B2 MgAg (space group Pm-3m) / DFT-PBEsol / mean atomic volume: 17.7 A^3/atom; vs experiment: volume 18.16 Å³/atom (diffraction)
ordered ZnS0.5Se0.5 (space group P-4m2, #115), -2% biaxial strain in the (001) plane / DFT-PBEsol / mean atomic volume: 20.3 A^3/atom
AgAl3 (space group I4/mmm) / EAM (force field) / mean atomic volume: 16.7 A^3/atom
In3NP2 (space group P3m1, #156) / DFT (LDA) / mean atomic volume: 21.1 A^3/atom